DFT results

- CsI (space group Fm-3m): revTPSS Hill shear modulus 3.97 GPa, VRH-averaged elastic modulus E 10.23 GPa, elastic modulus C11 19.19 GPa, elastic modulus C12 2.51 GPa, elastic modulus C44 2.29 GPa [measured: CsI (Pm-3m): shear modulus = 7.2 GPa; CsI (cubic, Pm-3m): Young's modulus = 18 GPa (polycrystal, 293 K)]
- intermetallic NiCuSn (space group P3m1): PET-OMat-S (machine-learned potential) elastic modulus C11 86.48 GPa, elastic modulus C12 87.56 GPa, elastic modulus C13 94.28 GPa, elastic modulus C33 148.8 GPa, elastic modulus C44 15.70 GPa
- marcasite-type FeSe2 (space group Pnnm), -2.4% biaxial strain in the (100) plane: PET-MAD-S 1.6 (machine-learned potential) direction-averaged lattice contribution to the thermal conductivity at 300 K 31.07 W/m-K, orientation-averaged phonon thermal conductivity at 300 K for isotopically pure material 36.84 W/m-K [measured: unstrained FeSe2 (Pnnm): thermal conductivity = 7.96 W/(m K) (polycrystal, 99.7% dense, 300 K, less the electrons' part, laser flash)]
- Ta2AlB6 (space group R-3m): PBE enthalpy of formation -0.45 eV/atom
- YLuV2O8 (space group I-4m2): PET-OMAD-S (machine-learned potential) polycrystalline shear wave velocity 3.115 km s⁻¹, Debye temperature Θ_D from the average sound velocity 441.3 K
- HfSiC2 (space group P3m1), at 4 GPa: PBEsol V/N 12.7 Å³ per atom
- intermetallic LiAg (space group Pm-3m), same cell size and shape as ScAg: WC (remark: doubtful) average v_F 9.164 10⁵ m/s
- molybdenum vanadium carbide (MoVC2) (space group R-3m): PET-MAD-S 1.6 (machine-learned potential) elastic modulus C44 184.8 GPa, Hill-averaged Poisson ratio 0.266, longitudinal wave speed c_L in a polycrystal 7.902 km s⁻¹, polycrystalline shear wave velocity 4.462 km s⁻¹, Debye temperature Θ_D from the average sound velocity 693.8 K